Calculated properties

| Crystal | Space group | Case | expt. | Method | Remark | Theoretical electronic band gap [eV] |
|---|---|---|---|---|---|---|
| Al₆C₃N₂ | #166 | [11̄00] axis strained uniaxially by +0.5% | - | HSE06 | - | 0.3 |
| Pt₂Al₃ | #164 | under +0.75% shear between [0001] and [11̄00] | - | LAK | - | 0.0 |
| Rh₂ZnCoBi₈ | #139 | - | - | LDA | - | 0.0 |
| Ca5In | C2/m | - | - | PBEsol | - | 0.0 |
| Ta₄InC₂As | #187 | - | - | HSE06 | - | 0.0 |
| Co2B | P63/mmc | - | Co2B (I4/mcm): band gap 0 eV (a metal, no gap) | HSE06 | - | 0.0 |
| SnPt₂STe₄Se | #8 | under +4.5% shear between [001] and [010] | - | HSE06+D3(BJ) | - | 0.0 |
| Li₅HF₄ | #166 | (0001) biaxial strain, ε∥ = +4.5%, ε⊥ = 0 | - | mBJ | - | 8.8 |
| Sn₃Pb₅O₈ | #107 | - | - | PBEsol | - | 0.6 |
| RbCdCl2Br | P4/mmm | - | - | CAM-B3LYP | - | 5.4 |
| HfPt2S2Se4 | P3m1 | at 0.5 GPa | - | vdW-DF2 | - | 0.4 |
| Al₆Se₅S | #156 | external pressure of 1.5 GPa | - | r2SCAN+D4 | - | 1.4 |
| RbCo₂Se₂ | #139 | - | - | HSE06 | - | 0.0 |
| Cd4HgS4Te | Cm | - | - | HSE06 | - | 1.0 |
| HfGeN₂O | #9 | biaxially strained by -0.5% in the (001) plane | - | GW (G0W0@r2SCAN) | - | 4.9 |
| Fe3Pt4Si | I4/mmm | - | - | LDA | - | 0.0 |
| ZnS (zinc sulfide) | #156 | - | ZnS (phase not stated): band gap 3.7 eV (298 K) | HSE06 | - | 3.3 |
| SrMgSSe | #160 | - | - | B1WC | - | 3.3 |
| Sb₄As₂SeS₂ | #2 | chemically ordered, P1̄ | - | HSEsol | - | 0.0 |
| InTa₃Bi₅ | #191 | biaxially strained by -2% in the (101̄0) plane | - | HSE06 | - | 0.0 |
| HgMg2Zn2STe4 | P1 | - | - | B1WC | - | 1.9 |
| GdCu₂P₂ | #139 | - | - | HSE06 | - | 0.0 |
| Ge₂Sb₂Se₅ | #164 | P3̄m1 ordering, 14% unlike pairs | - | rev-vdW-DF2 | - | 0.0 |
| NbS₂ (niobium disulfide) | #187 | - | NbS2 (P63/mmc): band gap 0 eV (a metal, no gap) | GFN1-xTB (tight binding) | doubtful: it relaxed to a cell whose proportions differ from the given one's by over 8% | 0.0 |